DFT results

HfV3WOs (R3m) by r²SCAN -> theoretical density 12.86 g/cm^3, energy above the lowest-energy combination of other phases 82 meV per atom, atomization energy per atom 6.34 eV per atom, density of states at the Fermi level 0.64 per eV per atom
orthorhombic ReB (Pnma) by r²SCAN -> G 135 GPa, E-modulus 363 GPa
hexagonal CaO (burnt lime) (P63/mmc) by r²SCAN -> bulk modulus B0 116 GPa; vs experiment: CaO (Fm-3m): bulk modulus 105.9 GPa (polycrystal, 298 K, adiabatic)
rhombohedral K2Sb4O11 (R-3c) by r²SCAN -> G 68 GPa, E-modulus 179 GPa
Al23VTe12S24 (P1), (010) surface by r²SCAN (remark: may be polar) -> surface energy γ 0.53 J/m²
B2 MnNi (Pm-3m) by r²SCAN -> average volume per atom 12.5 A^3/atom; vs experiment: volume 13.23 Å³/atom (diffraction)
tetragonal Na2TiGeO5 (P4/nmm) by derived from HSE06, and from the study of self-trapping (r²SCAN, with the carrier's self-interaction removed), with any spin-orbit correction -> theoretical energy gap, corrected for any spin-orbit coupling, minus the depth of the self-trapped electron state below the CBM 3.22 eV
tetragonal Ba(O2)4 (I4/m) by r²SCAN -> enthalpy of formation -0.58 eV per atom
orthorhombic Zn2PtO4 (Imma), (101) surface plane by r²SCAN -> surface energy γ 1.19 J/m²
orthorhombic CaMgPd (Pnma), (112) surface plane by r²SCAN -> surface energy γ 0.85 J/m²
trigonal Ag2MnTeO6 (P-31c) by r²SCAN+U+rVV10 (remark: the magnetic order is undecided) -> total magnetic moment per atom 0.00 Bohr magnetons per atom
monoclinic SrLaScTiO6 (Pc), neutral V_O by r²SCAN+U -> ΔM_tot per vacancy 2 μB
zinc-blende ruthenium monocarbide, face: (0 0 1) by r²SCAN+rVV10 -> surface energy of the most stable (001) termination 3.33 J/m², electron work function ϕ of the (001) facet in its energetically favoured termination 5.50 eV
monoclinic AgSb2Te3Cl (P21/m) by r²SCAN+rVV10 -> bulk modulus B0 35 GPa
cubic MgPtIn (F-43m), (111) surface plane by r²SCAN -> surface energy γ 0.88 J/m²
monoclinic NiPtTe4 (P2/m) by r²SCAN+rVV10 -> total magnetic moment per atom 0.00 Bohr magnetons per atom
monoclinic Ba12Sr4Ca7GeMo8O48 (Cm), (001) surface plane by r²SCAN (remark: perhaps lowered by a distortion) -> surface energy γ 0.85 J/m²
orthorhombic BiNb2S4 (Pmc21) by r²SCAN+rVV10 -> total magnetic moment per atom 0.00 Bohr magnetons per atom
monoclinic ordered AgAlTe1.5Se0.5 (C2), (11-1) surface plane by r²SCAN+rVV10 -> surface energy γ 0.44 J/m²
trigonal Na2ThP2 (P-3m1) by r²SCAN -> enthalpy of formation -1.05 eV per atom
orthorhombic Ti3Tc2Ru (Cmmm) by r²SCAN -> total magnetic moment per atom 0.00 Bohr magnetons per atom
triclinic Ta2Sb3S4 (P-1) by r²SCAN+D4 -> theoretical density 6.61 g/cm^3, energy above the lowest-energy combination of other phases 32 meV per atom, density of states at the Fermi level 0.27 per eV per atom
triclinic Na7Nb2O9 (P-1) by r²SCAN -> theoretical density 3.71 g/cm^3, atomization energy per atom 4.81 eV per atom
orthorhombic BaPdIn2 (Cmcm) by r²SCAN -> bulk modulus B0 45 GPa
tetragonal AgGaTe2 (silver gallium ditelluride) (P-4m2) by r²SCAN -> G 17 GPa, E-modulus 45 GPa
triclinic NaCa3CeV3O13 (P-1) by r²SCAN+U -> theoretical density 3.76 g/cm^3, energy above the lowest-energy combination of other phases 30 meV per atom
Mg4PoSe3 (P-3m1) by r²SCAN -> theoretical direct band gap 0.72 eV
monoclinic Na3Er2IrS6 (C2/m), (001) surface plane by r²SCAN -> surface energy γ 0.65 J/m²
orthorhombic Li2SiO3 (dilithium metasilicate) (Cmc21) by HSE06 -> theoretical direct band gap 7.49 eV, theoretical density 2.54 g/cm^3, energy above the lowest-energy combination of other phases -38 meV per atom; vs experiment: density 2.52 g/cm³
trigonal KBa2Pt8 (P3m1) by r²SCAN -> enthalpy of formation -0.54 eV per atom
trigonal Zr3Co5Si (P-3m1) by GGA-PBEsol -> theoretical density 8.27 g/cm^3, energy above the lowest-energy combination of other phases 9 meV per atom, density of states at the Fermi level 0.90 per eV per atom
CaN7 (C2/m) by r²SCAN (remark: with most of the surface rearranged) -> Wulff-shape surface energy Σγ_hkl A_hkl/ΣA_hkl 0.15 J/m², Wulff area fraction of the main facet family 42 %, particle flatness (Wulff model) 1.56, crystal elongation from the Wulff construction 1.21, formation energy of a 5-nanometer particle -0.151 eV per atom